DFT results

Formula, Space group, System, Functional, Volume [Å³ per atom], experiment
ordered Cd0.5Zn0.5S, R3m, under uniaxial strain of -0.8% in the [0001] direction, AM05, 21.8, -
KNaAg2C4N4, P2/m, -, HSE06, 21.8, -
Sb3Al3N2As4, P3m1, -, N12, 21.8, -
silicon dioxide (SiO2), P2_1, -, PET-OMat-S (machine-learned potential), 15.6, SiO2 (P3221): volume = 12.54 Å³/atom (diffraction)
beta-germanium(IV) nitride, P6_3/m, -, HSE06, 12.3, -
lutetium orthoniobate (LuNbO4), F-43m, -, PBEsol+D3(BJ)-ATM, 30.4, -
ordered Sn1.5Si1.5Pb, Amm2, under 3 GPa, PBEsol, 28.4, -
Ga2Al2N3Sb, Cm, -, HSE06, 15.3, -
manganese tin bromide (MnSnBr6), R-3, -, r²SCAN, 28.9, -
Cd2AgCuBa2S5, Cm, -, r²SCAN, 23.8, -
ordered In0.25Al0.75P0.25Sb0.75, R3m, -, r2SCAN+SOC, 28.5, -
Mg2Rh2Ge, C2/m, -, HSE06, 16.7, -
SiC2P4, Pn-3m, -, LDA, 49.4, -
monoclinic aluminium niobate, -, under uniaxial strain of +1.5% in the [010] direction, PBEsol, 11.8, -
Sr2SnO4, Cmce, -, MACE-MPA-0 (machine-learned potential), 15.3, -
Sc-Ru-Pt compound Sc2RuPt, P4/mmm, +2% biaxial strain parallel to (100), r²SCAN, 17.4, -